DFT results

HgAsP (space group I212121), (011) surface
functional: r2SCAN
work function: 5.25 eV

Nd1 Ni2 Si2 (space group I4/mmm)
functional: PBEsol
average volume per atom: 15.3 Å3/atom
experiment: volume = 15.58 Å³/atom (diffraction)

Nb6V3O11 (space group P-3m1)
functional: r2SCAN
maximum local magnetic moment: 2.03 μ_B
magnetization: 0.00 T
energy of the lowest non-ferromagnetic order relative to the ferromagnetic state: -193 meV per magnetic atom

Cs1 Sm5 Te8 (space group C2/m)
functional: HSE06
remark: without spin-orbit coupling
valence-band Nv*K* at the HSE06 level: 1.6
smallest principal hole effective mass (HSE06): 0.43 mₑ
largest eigenvalue of the HSE06 hole effective mass tensor: 1.44 mₑ
smallest HSE06 direct gap between the top two valence bands near the band edge: 0.00 eV
assured valence-band Fermi surface complexity factor Nv*K* from HSE06: 1.6
assured hole DOS mass mdh calculated with the HSE06 hybrid functional: 0.87 mₑ

Au2 Pd7 Y3 (space group P2/m)
functional: r²SCAN+rVV10
magnetization M: 0.00 μB per atom

Sc3MoN4 (space group P2/c), gap: HSE06, wavelength: 589, thickness: 500
functional: r²SCAN with independent particles and HSE06's gap, where absorption reaches 1 per μm
remark: by direct transitions alone, 0.44 eV above the indirect gap
threshold energy hν for an absorption coefficient of 1 per micron: 1.72 eV

Be5 Co1 Ni3 (space group P3̄1m)
functional: r2SCAN
remark: the magnetic order is undecided
magnetization M: 0.00 μB per atom

B6 Ir1 Re2 (space group Cmcm)
functional: time-dependent r²SCAN
main EELS peak energy (TDDFT): 27.6 eV

As8 Cs8 K1 Y1 Zr3 (space group C2)
functional: r2SCAN
calculated Kane energy parameter of the lowest vertical band-to-band transition: 0.00 eV

Ge1 Hf2 Si1 Te2 (space group P4̄m2)
functional: r2SCAN
intrinsic resistivity at 300 K: 16.9 uOhm cm

AcTa2O6 (space group P4/mmm)
functional: r²SCAN+rVV10, from the Fermi surface
average plasma frequency: 3.63 eV

Be3 N4 Nb2 (space group P6̄m2)
functional: r2SCAN
crystal density: 5.77 g/cm^3
energy relative to competing phases: 15 meV per atom
cohesive energy of the solid: 6.06 eV per atom
electronic DOS g(EF): 0.01 per eV per atom

Ca1 La1 O2 (space group I4₁/amd)
functional: r²SCAN, for the best-conducting or the mean polarisation
lowest plasmon energy for the electric field along the most conductive direction or averaged over directions: 2.38 eV

Mn2 Np1 (space group Fd3̄m)
functional: r2SCAN
crystal density: 11.14 g/cm^3
energy relative to competing phases: 41 meV per atom
cohesive energy of the solid: 3.63 eV per atom
electronic DOS g(EF): 1.01 per eV per atom

Al3 Fe4 Ga1 (space group Pmmm)
functional: r2SCAN
average volume per atom: 12.8 Å3/atom

In1 S3 Sm1 (space group Pnma)
functional: HSE06+D3
formation energy: -1.56 eV per atom

zinc-blende BP (space group F-43m), (100) surface
functional: r2SCAN
remark: may be polar
surface formation energy: 2.43 J/m^2

Fe4 Mn3 Si3 Ti1 V1 (space group P3m1)
functional: r2SCAN
K0: 219 GPa

Cr1 O6 Ta1 Ti1 (space group P4₂nm)
functional: r2SCAN
crystal density: 6.50 g/cm^3
energy relative to competing phases: 1 meV per atom
cohesive energy of the solid: 6.68 eV per atom

C2 Mo1 Ti1 (space group P6₃/mmc)
functional: r2SCAN
average volume per atom: 10.2 Å3/atom

Al1 Ga1 Rb2 Sn4 (space group P2₁)
functional: r2SCAN
magnetization M: 0.00 μB per atom

MgO (space group P63/mmc)
functional: r2SCAN
average volume per atom: 9.3 Å3/atom
experiment: MgO (Fm-3m): volume = 9.35 Å³/atom (300 K, diffraction)

Al5 As2 Ga2 In3 Sb8 (space group P1)
functional: r²SCAN, on the structure from r²SCAN
ion-clamped dielectric constant from the r2SCAN meta-GGA: 11.89

cinnabar-type HgSe, temperature: 600, bands: hse06, carriers: electrons, doping: 19
functional: strained cells' levels (r²SCAN, without spin-orbit coupling)
electron deformation potential: 1.6 eV

Fe1 Ni2 (space group Immm), (031) surface plane
functional: r2SCAN
work function: 4.94 eV

AgAlGe2P4 (space group I-42m)
functional: HSE06
formation energy: -0.17 eV per atom

B3 Nb1 W5 (space group Ima2)
functional: Meep, on r²SCAN+rVV10
wire-grid extinction ratio (ER) at λ = 248 nm: 36.2 dB
WGP transmittance at 248 nm: 45 %

Ca1 P2 Si7 Zn1 (space group R3m)
functional: HSE06
magnetization M: 0.00 μB per atom

Ag1 S1 (space group F4̄3m), (311) surface plane
functional: r2SCAN
surface formation energy: 0.04 J/m^2

In2 O7 Si2 (space group P4₁2₁2)
functional: HSE06
calculated minimum vertical gap between the valence and conduction bands: 4.72 eV

SiC (space group P63), start: r²SCAN, carriers: holes
functional: G0W0 from r²SCAN
G0W0 hole effective mass along the lightest direction: 0.48 mₑ
hole mass mh at the G_0W_0 level (max. over directions): 3.16 mₑ
assured DOS mass md* for holes from G₀W₀: 1.56 mₑ
G₀W₀ valence-band complexity factor: 1.7
assured hole Fermi-surface complexity factor Nv*K* at the G₀W₀ level: 1.7

Ga2 Li4 Zn1 (space group R3̄m), (101̄1) surface plane
functional: r2SCAN
work function: 2.75 eV